Computed values

* D03 triiron aluminide: DFT-r2SCAN magnetization M 1.86 Bohr magnetons per atom [experimental value: saturation moment per atom = 1.3 μB]
* Cs2Pt3CdTl4 (space group P6/mmm), compare: mixture: BEEF-vdW against the same mixture formation energy from competing phases (BEEF-vdW) 9 meV atom⁻¹
* BaGa2H2 (space group P-3m1, trigonal): DFT-r2SCAN magnetization M 0.00 Bohr magnetons per atom
* NbPt5P (space group P4/mmm, tetragonal): DFT-PBEsol magnetization M 0.00 Bohr magnetons per atom
* ScGaAl2O6 (space group R-3, rhombohedral): DFT-r2SCAN D_calc 4.60 g/cc, energy above the lowest-energy combination of other phases 49 meV atom⁻¹, crystal binding energy relative to isolated atoms 6.20 eV atom⁻¹
* CaEu2Pt2 (space group P-3m1, trigonal): DFT-PBE formation energy per atom -0.70 eV atom⁻¹
* Na2DyCl5 (space group P2_1/c, monoclinic): r²SCAN+rVV10 D_calc 3.00 g/cc
* Pt/P/Si(110) interface: PBE Schottky barrier height for electrons 1.02 eV, log₁₀(midgap DOS) 14.30 per eV and cm², ideal work of adhesion 2.96 J/m^2
* (0001) CdSnP2S6 surface (space group P-31c, trigonal): DFT-r2SCAN semilocal IP 5.81 eV, electron affinity (semilocal DFT) 3.79 eV
* CsCaZrF7 (space group Cmcm, orthorhombic): a hybrid's calculation of manganese's light (HSE06 ΔSCF on r²SCAN+U's structure, scaled to measurement) emission energy E_em of Mn²⁺ 2.38 eV
* KSiHS (space group P2_1/m, monoclinic): r²SCAN+rVV10, averaged at 300 K avg. m_h* 0.72 m_0
* titanium nitride iodide (space group R-3m, rhombohedral): r²SCAN+D4 sliding energy barrier 0.70 meV/Å^2, interlayer slip barrier (harder-to-shear interface if there are two) 0.70 meV/Å^2
* ThAl2 (space group Fd-3m, cubic): DFT-r2SCAN magnetization M 0.00 Bohr magnetons per atom
* H3CO–Si–Si–Br dimer under +1% strain: DFT-PBE steric and strain contribution to the energy 0.09 eV per dimer
* defect chalcopyrite ZnGa2S4 (space group I-4): DFT-HSE06 calculated energy band gap 3.54 eV
* YRu2Ge2 (space group I4/mmm): r²SCAN+rVV10 formation energy per atom -0.71 eV atom⁻¹